- rhombohedral InGa₃Sb₄ (space group R3m): r²SCAN heat of formation -0.21 eV per atom
- monoclinic AlGa₃SnAs₂Se (space group Cm): optB86b-vdW (remark: doubtful: it includes the strain energy of another functional's geometry) heat of formation -0.28 eV per atom
- tetragonal PbTiO₃ (space group P4mm): GGA-PBEsol (remark: doubtful: it relaxed to a cell whose proportions differ from the given one's by over 8%) volume per atom 12.7 Å3/atom [measured: volume = 12.63 Å³/atom (diffraction)]
- tetragonal Ag₂Au₃Zn (space group P4/mmm): HSE elastic modulus C33 130.7 GPa, elastic modulus C44 43.10 GPa, Hill-averaged Poisson ratio 0.396, polycrystalline P-wave velocity 3.278 km s⁻¹, transverse elastic wave velocity in the polycrystal 1.360 km s⁻¹, Debye temperature from elastic wave velocities 178.1 K
- orthorhombic PbSnSeTe (space group Amm2), -1% biaxial strain in the (010) plane: r²SCAN calculated bandgap energy 0.21 eV
- orthorhombic Ag₂S (space group P2₁2₁2₁): PET-OMAD-S (machine-learned potential) volume per atom 17.4 Å3/atom [measured: Ag2S (P21/c): volume = 18.93 Å³/atom (diffraction)]
- hexagonal Nb₂AuC (space group P6₃/mmc): r²SCAN heat of formation -0.50 eV per atom
- PNO (space group Cc), +3% biaxial strain in the (001) plane, other dimensions held: HSE12s calculated smallest direct gap 7.237 eV
- tetragonal Ta₃Cu₂ (space group I4/mmm): SevenNet-l3i5 (machine-learned potential) (remark: without LO-TO splitting) highest optical phonon frequency at Γ 203 cm-1
- orthorhombic Bi₂SO₆ (space group Ccce): r²SCAN wavenumber of the lowest-lying optical phonon at the Brillouin zone centre (negative if imaginary) -37.46 cm-1, average electronic part of the relative permittivity 4.801, mean long-wavelength refractive index 2.191
- rhombohedral Mg₂Zn₃Al (space group R-3m): HSE mean density of states in a window of roughly ±0.4 eV centred on EF 0.286 states/eV per atom
- NiAgTe (space group P4/nmm), on the lattice of NiCuTe: LDA mean density of states in a window of roughly ±0.2 eV centred on EF 0.376 states/eV per atom
- trigonal Ta₃Zr₃CN₂ (space group P3m1): HSE12+SOC mean density of states in a window of roughly ±0.2 eV centred on EF 0.238 states/eV per atom
- rhombohedral Mg₂InN (space group R-3m): SCAN+rVV10 heat of formation -0.65 eV per atom
- monoclinic HfVSe₂Te₂ (space group P2/m): HSE06+D3(BJ) wavenumber of the lowest-lying optical phonon at the Brillouin zone centre (negative if imaginary) 73.38 cm-1
- cubic B₄AsN₃ (space group P-43m): PBEsol+D3(BJ) excess enthalpy over a mechanical mixture of F-43m BN and F-43m BAs 669.7 meV per atom
- cubic LiNbF₆ (space group Fm-3m): LDA volume per atom 14.1 Å3/atom
- AgCoSe2 (space group C2/m): MACE-MPA-0+D3(BJ) (machine-learned potential) maximum phonon frequency at Γ (simulation cell) 256.4 cm-1
- TiMoRu6 (space group P4/mmm): PBEsol+DMFT largest paramagnetic-state d-shell local moment at long times 0.169 Bohr magnetons, max. instantaneous d moment 1.762 Bohr magnetons, quasiparticle mass enhancement factor m*/mb 1.204
- monoclinic IrSnS (space group P2₁/c): GGA-PBEsol VRH shear modulus G 86.25 GPa, Young's modulus (Voigt–Reuss–Hill average) 216.8 GPa, Hill-averaged Poisson ratio 0.257, polycrystalline P-wave velocity 5.074 km s⁻¹, transverse elastic wave velocity in the polycrystal 2.902 km s⁻¹
- triclinic Sc₂Si₄O₁₁ (space group P-1): rVV10 volume per atom 14.7 Å3/atom
- tetragonal BaGa₃Al (space group I4mm): r²SCAN ρ(300 K) 23.2 μΩ-cm
- tetragonal Cs₂ZrBr₅I (space group I4mm), +1.6% biaxial strain in the (100) plane: r²SCAN volume per atom 39.6 Å3/atom
- orthorhombic TiW₂NbC₄ (space group Pmm2): GGA-PBEsol Debye temperature from elastic wave velocities 660.5 K
- trigonal CaScCu₂Si₂ (space group P-3m1): r²SCAN heat of formation -0.58 eV per atom
- orthorhombic GeSi₃ (space group Cmcm), -1.5% biaxial strain in the (001) plane: GFN1-xTB (tight binding) strain energy Es 5.138 meV per atom, ⟨σ∥⟩ (tension positive) -2.443 GPa
- trigonal Ge₅SnS₅Te (space group P3m1): HSE (remark: doubtful: it relaxed to a cell whose proportions differ from the given one's by over 8%) volume per atom 25.5 Å3/atom
- BaMg2Cu2 (space group I4/mmm): PET-OMat-S (machine-learned potential) (remark: without LO-TO splitting) highest optical phonon frequency at Γ 229 cm-1
- trigonal TaSi₂C₃ (space group P3m1), +2% uniaxial strain along [0001], other dimensions held: GGA-PBEsol mean density of states in a window of roughly ±0.2 eV centred on EF 0.425 states/eV per atom, strain energy Es 6.174 meV per atom, uniaxial stress (tension positive) 8.323 GPa
- trigonal HfNbInC (space group P-3m1): r²SCAN mean density of states in a window of roughly ±0.2 eV centred on EF 0.263 states/eV per atom
- rhombohedral Mo₃S₅Se (space group R3): LDA heat of formation -0.84 eV per atom
- tetragonal TiRu₂Ni (space group P4/mmm): GGA-PBEsol mean density of states in a window of roughly ±0.2 eV centred on EF 0.969 states/eV per atom, average vF 3.995 10⁵ m/s, VRH shear modulus G 115.1 GPa, Young's modulus (Voigt–Reuss–Hill average) 300.3 GPa, elastic modulus C11 371.5 GPa, elastic modulus C12 187.4 GPa